Calculated properties

| formula | symmetry | case | functional | remark | result | experiment |
|---|---|---|---|---|---|---|
| Ga₂SiSe | I4̄2d | - | GGA-PBEsol | - | lowest Γ-point phonon frequency excluding acoustic modes (imaginary reported as negative) 65.88 1/cm; strong-absorption onset (α = 10 μm⁻¹) 1.693 eV; power reflection coefficient at 589 nm 44.05 %; RI at 589 nm 4.191; extinction coefficient k at 589 nm 1.736; RI at 193 nm 1.020 | - |
| Sn₅RhU | P4/mmm | - | DFT-LDA | - | cell volume per atom 22.1 Å³/atom | - |
| NaO | Cmce | - | DFT-LDA | - | cell volume per atom 12.2 Å³/atom | NaO (P-62m): volume 12.48 Å³/atom (diffraction) |
| C10H8BrN3O2 | P21/m | -1% biaxial strain in the (001) plane | HSE06+D3(BJ) | doubtful | effective mass of electrons 7.85 m_e | - |
| AgNi₄Ca₂As₃ | P4̄m2 | - | GGA-PBEsol | without LO-TO splitting | maximum zone-center phonon frequency (no LO-TO splitting) 280 1/cm | - |
| ScBi3Se4Te2 | Cm | - | rev-vdW-DF2 | - | hole effective mass (harmonic mean over directions) 0.481 m_e | - |
| GaHgIr₂ | Pm3̄m | - | PET-OMAD-S (machine-learned potential) | - | formation energy 0.05 eV atom⁻¹ | - |
| LiCuGa2Se2S2 | C2 | - | r²SCAN | - | formation energy -0.88 eV atom⁻¹ | - |
| GeSi6C3 | R3m | at 1.5 GPa | r2SCAN+rVV10 | doubtful: the cell's symmetry or starting geometry may have kept it from a lower structure | cell volume per atom 13.7 Å³/atom | - |
| wolframite-type MoNiO₄ | - | - | GGA-PBEsol | - | cell volume per atom 10.2 Å³/atom | - |
| alpha-Ta2C | P-3m1 | - | HSEsol | - | density of electronic states g(E) within roughly 0.2 eV on either side of the Fermi level 0.192 states/eV per atom | - |
| RhLi₂Cs₂O₄ | Immm | biaxially strained by +3% in the (001) plane, cell otherwise fixed | r²SCAN | - | magnetic moment per atom 0.11 μB/atom | - |